Computed values

HfAs (hafnium arsenide) (space group P6_3/mmc)
functional: r2SCAN+rVV10
V/N: 20 A^3/atom

Na3Y(BO3)2 (space group P21/c)
functional: r2SCAN
V/N: 12 A^3/atom
lab value: volume 12.17 Å³/atom (diffraction)